DFT results

DSH gives CBr$_{2}$Se$_{4}$ in Pna2$_{1}$, no. 33 (+0.75% uniaxial strain along [010]) a calculated smallest direct gap of 3.133 eV.
SevenNet-l3i5 (machine-learned potential) gives LaLuAg2O6 in R32 a lowest optical phonon at the zone centre (negative if imaginary) of -154.6 cm⁻¹.
PBEsol gives Ca$_{5}$Cd$_{4}$Al in P4/mmm, no. 123 an elastic constant C44 of 35.19 GPa, a Poisson's ratio (Hill average) of 0.238, a longitudinal speed of sound in a polycrystal of 3.975 km/s, a transverse speed of sound in a polycrystal of 2.330 km/s and an elastic Debye temperature of 258.3 K.
CAM-B3LYP predicts that Cs$_{2}$CuBrCl$_{6}$ in I4/mmm, no. 139 (+4.5% shear strain between [001] and [100]) has a calculated smallest direct gap of 4.191 eV.
r2SCAN gives InAl$_{3}$BN$_{5}$ in Cm, no. 8 a volume of 10.3 Å³/atom.
When unstrained C12H8O4S4 (C2221) is measured, the volume is 11.22 Å³/atom (293 K, diffraction). rVV10 gives C$_{12}$H$_{8}$O$_{4}$S$_{4}$ in C222$_{1}$, no. 20 (-2.4% biaxial strain in the (001) plane) a volume of 10.4 Å³/atom.
SevenNet-l3i5 (machine-learned potential) predicts that VZnCd$_{2}$Al$_{3}$ in C2/m, no. 12 has a formation energy of -0.02 eV/atom.
HSE06 predicts that ordered Zr$_{0.75}$Ti$_{0.25}$O$_{2}$ in Cmmm, no. 65 has a calculated smallest direct gap of 4.347 eV.
r2SCAN gives Ta$_{8}$Ru$_{3}$Cd in P4/mmm, no. 123 a density of 15.11 g/cm³, a mean distance to the nearest neighbour of 2.785 Å, a lattice constant a of 3.196 Å, a lattice constant c of 20.04 Å and a mean distance from the Cd site to its 8 nearest neighbours of 2.945 Å.
HSE06 gives Ag3LaGa2O6 in C2/m (+2% uniaxial strain along [100]) a lattice constant a of 5.691 Å, a lattice constant b of 9.615 Å, a lattice constant c of 6.486 Å, a density of 6.810 g/cm³, a mean distance to the nearest neighbour of 2.068 Å and a shortest distance from Ag to its first shell of neighbours of 2.073 Å.
EAM (force field) gives Mo$_{2}$W$_{5}$ in R$\bar{3}$m, no. 166 an elastic constant C44 of 149.2 GPa, a Poisson's ratio (Hill average) of 0.285, a longitudinal speed of sound in a polycrystal of 5.438 km/s, a transverse speed of sound in a polycrystal of 2.982 km/s and an elastic Debye temperature of 393.7 K.
HSE06 predicts that La$_{2}$NiZrO$_{6}$ in R$\bar{3}$, no. 148 (on the lattice of La2NiTiO6) has a mean distance to the nearest neighbour of 2.065 Å and a mean distance from the Zr site to its 6 nearest neighbours of 2.028 Å.